Simulation summary

When RhAsS [F-43m] is calculated with DFT (r2SCAN), the shear modulus is 29 GPa and the elastic modulus is 81 GPa.
When ordered Hf0.5Zr0.5S2 [P2/m] is calculated with r²SCAN+rVV10, the net magnetic moment μ is 0.00 μ_B/atom.
We ran r²SCAN+rVV10 on WOCl3 [P-1] and found that its B_0 is 22 GPa.
We ran DFT (r2SCAN) on UCo2 [Fd-3m] and found that its calculated bandgap energy is 0.00 eV. When UCo2 (Fd-3m) is measured, the band gap is 0 eV (a metal, no gap).
When CoF3 [P42/mnm] is calculated with r²SCANh, the calculated minimum direct band gap is 2.96 eV and the volumetric mass density is 4.05 g/cm3. When CoF3 (phase not stated) is measured, the density is 3.88 g/cm³ (hexagonal crystals).
When NiPtGe2O6 [Cmmm] is calculated with r²SCAN+U, the average volume per atom is 10.3 A^3/atom.
We ran DFT (r2SCAN) on Sm7Ag33In8 [R3m] and found that its average volume per atom is 20.3 A^3/atom.
We ran DFT (r2SCAN) on NaVO(PO4) [Cc] and found that its average volume per atom is 11.0 A^3/atom. Experiment gives NaVO(PO4) (P21/c) a volume of 11.10 Å³/atom (293 K, diffraction).
When Rh5B2 [C2/m] is calculated with DFT (r2SCAN), the maximum local moment m_max is 0.20 μB, the J_s is 0.13 T, the Fermi-level spin polarization magnitude is 4 % and the energetic preference for ferromagnetism over the lowest-lying alternative ordering is 0.0 meV per magnetic atom.
We ran DFT-PBE on PrRhIn [P-62m] (spin-restricted) and found that its B_0 is 89 GPa.
When CoPtO2 [R-3m] is calculated with r²SCAN+U, the shear modulus is 119 GPa and the elastic modulus is 311 GPa.
We ran r²SCAN+U on FeF4 [P-421m] and found that its calculated minimum direct band gap is 2.05 eV.
When CoTeO3 [Pnma] (double counting: following, kelvin: 1200) is calculated with PBEsol+DMFT at 1200 K, paramagnetic, the paramagnetic DMFT band gap is 3.5 eV, the largest long-lived local moment of the paramagnet along a single axis from dynamical mean-field theory is 2.9 μB and the largest DMFT instantaneous local moment m_inst along the spin quantisation axis is 2.90 μB.
When alpha-LiGaO2 [R-3m] is calculated with PBE0, the average volume per atom is 8.8 A^3/atom. In the lab, LiGaO2 (Pna21) shows a volume of 10.75 Å³/atom (diffraction).
We ran DFT (r2SCAN) on Mn3CuN [P4/mmm] and found that its net magnetic moment μ is 0.00 μ_B/atom.
We ran hybrid DFT (HSE06) on chalcopyrite CuAlS2 [I-42d] and found that its calculated minimum direct band gap is 3.15 eV, its volumetric mass density is 3.44 g/cm3 and its energy relative to competing phases is -89 meV/atom. As measured, CuAlS2 (I-42d) has a band gap of 3.49 eV (chalcopyrite, 300 K, direct, electroreflectance) and a density of 3.47 g/cm³ (chalcopyrite).